Calculated properties

VP2O7 (space group Fdd2) / r2SCAN+U / modulus of elasticity in shear: 40 GPa / modulus of elasticity: 95 GPa
AlCdSbS (space group Cc) / r2SCAN+rVV10 / cell volume per atom: 26 Å^3/atom
Sc3MgIr4 intermetallic (space group Im-3m) / r2SCAN / cell volume per atom: 16 Å^3/atom
C4N6 (space group Cmce) / r2SCAN+rVV10 / cell volume per atom: 13 Å^3/atom [expt.: volume 14.21 Å³/atom (150 K, diffraction)]
Sc2GeTe4 (space group Imma) / r2SCAN+rVV10 / cell volume per atom: 29 Å^3/atom
Be32Se31Cl (space group P-43m) / r2SCAN / formation enthalpy: -0.9 eV/atom
Sn15SiO32 (space group Fmmm) / r2SCANh / formation enthalpy: -1.9 eV/atom
CaZn3O4 (space group Pm-3m) / r2SCAN / modulus of elasticity in shear: 83 GPa / modulus of elasticity: 212 GPa
Ti3B2 (space group P4/mbm), (211) surface / PBEsol / γ_surf: 2.8 J m⁻²
Ti3AlN (space group P4/mbm) / r2SCAN / crystallographic density D_x: 4.42 g/cc / formation energy with respect to competing phases: 40 meV atom⁻¹ / cohesion energy: 5.53 eV/atom / DOS at E_F: 0.67 per eV per atom
samarium scandium oxide SmScO3 (space group Pnma), neutral oxygen vacancy, at the O-rich extreme / r2SCAN / formation enthalpy: 7.0 eV
potassium bismuth telluride KBiTe2 (space group R-3m) / r2SCAN / crystallographic density D_x: 5.61 g/cc / formation energy with respect to competing phases: -54 meV atom⁻¹ / cohesion energy: 2.65 eV/atom